SnSSe (space group P3̄m1, No. 164) by DFT-LDA -> calculated minimum direct band gap 1.048 eV
4H-Ge, +1.2% (0001) biaxial strain by DFT (PBE) -> atomic volume 24.4 Å3/atom [lab value: unstrained Ge (Fd-3m): volume 22.64 Å³/atom (298 K, diffraction)]
ScVC₂ (space group R3̄m, No. 166) by DFT (PBE) -> DOS within ~0.2 eV of EF 0.220 states/eV per atom, mean Fermi speed 4.041 10⁵ m/s
Gd₃CSb (space group Pm3̄m, No. 221), [110]–[001] shear strain: +6.75% by DFT (PBE) (remark: doubtful) -> DOS within ~0.2 eV of EF 0.891 states/eV per atom, spin polarization near the Fermi level -26.80 %
InGa₅N₆ (space group P3m1, No. 156) by hybrid DFT (HSE06) -> calculated band gap 2.14 eV
FeTa2O6 (space group P42/mnm) by DFT (PBE) -> density ρ 7.995 g/cm³, mean nearest-neighbor separation 2.009 Å, a-axis lattice constant 4.833 Å, unit cell dimension c 9.137 Å, average distance from the Fe site to its 6 nearest neighbors 2.141 Å [lab value: density 7.9 g/cm³ (tapiolite, 298 K), a = 4.749, c = 9.192 Å (trirutile, neutron powder diffraction)]
TiTaC₂ (space group P4/mmm, No. 123) by SevenNet-0 (machine-learned potential) -> arithmetic mean of the Voigt and Reuss shear moduli 133.0 GPa, aggregate Young's modulus Y (VRH) 344.5 GPa, elastic stiffness coefficient c11 459.0 GPa, elastic stiffness coefficient c12 264.4 GPa, elastic stiffness coefficient c13 125.0 GPa, elastic stiffness coefficient c33 578.4 GPa
Fe₃CoPdNi (space group Amm2, No. 38) by EAM (force field) -> atomic volume 12.1 Å3/atom
ordered W₀.₅Mo₀.₅Se₂ (space group P6̄m2, No. 187) by rev-vdW-DF2 -> density ρ 8.011 g/cm³, mean nearest-neighbor separation 2.543 Å, a-axis lattice constant 3.303 Å, unit cell dimension c 13.07 Å, average distance from the Se site to its 3 nearest neighbors 2.543 Å
ScBi₂FeO₆ (space group R3, No. 146), +1% (0001) biaxial strain, out-of-plane dimension fixed by PBE+U -> maximum atom-resolved spin moment 4.237 μB
CdZn3S3Se (space group R3m), +2% biaxial strain in the (0001) plane by Stillinger-Weber (force field) -> ΔE vs. the undeformed cell 7.378 meV per atom, average in-plane stress (tensile positive) 2.591 GPa
Rb₄RuS₄ (space group P4̄3m, No. 215) by DFT (PBEsol) -> density ρ 3.362 g/cm³, mean nearest-neighbor separation 2.706 Å, a-axis lattice constant 6.558 Å, average distance from the Ru site to its 4 nearest neighbors 2.235 Å